HfNb2P (Cmcm, no. 63), +1.5% (001) biaxial strain by DFT-PBEsol => mean atomic volume 17.3 Å3/atom
Cl5RbZn2 (C2, no. 5) by DFT-PBEsol => mean atomic volume 27.6 Å3/atom
rosiaite-type nickel antimonate (P-31m, no. 162) by DFT-PBEsol => mean atomic volume 11.3 Å3/atom
GeIn2La6Sn (F222, no. 22) by DFT-r2SCAN => mean atomic volume 31.2 Å3/atom
Y4P3Bi (Pm-3m), at 2 GPa by SOGGA => mean atomic volume 23.3 Å3/atom
CsY5S8 (C2/m), -1.2% biaxial strain in the (001) plane by DFT-PBEsol => mean atomic volume 26.0 Å3/atom
STe5Zn6 (P3m1, no. 156) by Stillinger-Weber (force field) => mean atomic volume 26.8 Å3/atom
Ba2LuRuO6 (Fm-3m), started as R-3 by MACE-MPA-0 (machine-learned potential) (remark: not the ground state) => mean atomic volume 14.6 Å3/atom; vs experimental value: volume 14.15 Å³/atom (diffraction)
Co2Au3In2Bi (Pmm2), at 12 GPa by PET-OMat-S (machine-learned potential) => mean atomic volume 17.0 Å3/atom
iron distannide (I4/mcm, no. 140) by WC => mean atomic volume 18.2 Å3/atom; vs experimental value: volume 18.97 Å³/atom (diffraction)
Al3As2GaP2 (Amm2, no. 38), -2.4% (010) biaxial strain by DFT-r2SCAN => mean atomic volume 20.9 Å3/atom
Ag2MgZn6 (C2/m, no. 12) by DFT-PBEsol => mean atomic volume 15.3 Å3/atom
Au8Ge (I4/mmm, no. 139) by DFT-PBEsol => mean atomic volume 17.1 Å3/atom
Co5Ta3 (Cmmm, no. 65), -1.2% uniaxial deformation along [010] by DFT-PBEsol => mean atomic volume 12.7 Å3/atom
Co4PtAl5 (P4/mmm), -0.8% biaxial strain in the (001) plane by DFT-r2SCAN => mean atomic volume 11.8 Å3/atom
CoHfNiSi2 (Cccm, no. 66), -1.2% (001) biaxial strain by DFT-PBEsol => mean atomic volume 12.9 Å3/atom
BiSbSn2Te5 (P1, no. 1), P1 atomic arrangement with 33% mixed pairs by DFT-PBEsol => mean atomic volume 33.0 Å3/atom
Nb10Ge7 (P-31m) by DFT-r2SCAN => mean atomic volume 16.7 Å3/atom
As3LiZn4 (R-3m, no. 166) by DFT-r2SCAN => mean atomic volume 19.0 Å3/atom
rock-salt strontia (Fm-3m, no. 225) by r²SCAN+D3(BJ) => mean atomic volume 17.1 Å3/atom; vs experimental value: volume 17.18 Å³/atom (diffraction)
InLa2Ni4Si3 (P-4m2, no. 115) by BEEF-vdW => mean atomic volume 17.5 Å3/atom
S8Sn2TiZr (C2/m, no. 12) by DFT-PBEsol => mean atomic volume 22.1 Å3/atom
FeB-type manganese monoboride, -0.75% (010) biaxial strain by DFT-PBEsol => mean atomic volume 8.0 Å3/atom; vs experimental value: unstrained MnB (Pnma): volume 8.58 Å³/atom (diffraction)
Cr4HfTa3 (P4/mmm, no. 123) by PET-OMat-S (machine-learned potential) => mean atomic volume 15.3 Å3/atom
BiNi4Sn3 (Cm, no. 8) by DFT-r2SCAN => mean atomic volume 17.5 Å3/atom
SnNb2O6 (C2/c) by DFT (LDA) => mean atomic volume 12.5 Å3/atom; vs experimental value: volume 12.87 Å³/atom (diffraction)
carbon dioxide (P4_2/mnm, no. 136), at a pressure of 1 GPa by DFT (LDA) => mean atomic volume 11.7 Å3/atom; vs experimental value: CO2 (Pa-3) at ambient pressure: volume 14.82 Å³/atom (150 K, diffraction)
Ga2IrNi3Re2 (P-4m2, no. 115) by BEEF-vdW => mean atomic volume 13.3 Å3/atom
Co2InNi (P4/mmm, no. 123) by DFT-HSE06 => mean atomic volume 13.8 Å3/atom
C6H9N3Se2 (P2_1, no. 4) by r²SCAN+D3(BJ) => mean atomic volume 12.5 Å3/atom
Ga2P2Yb (P-3m1, no. 164) by mBEEF => mean atomic volume 19.7 Å3/atom
Co2CrMn5Mo4 (C2/m, no. 12) by DFT-r2SCAN => mean atomic volume 12.1 Å3/atom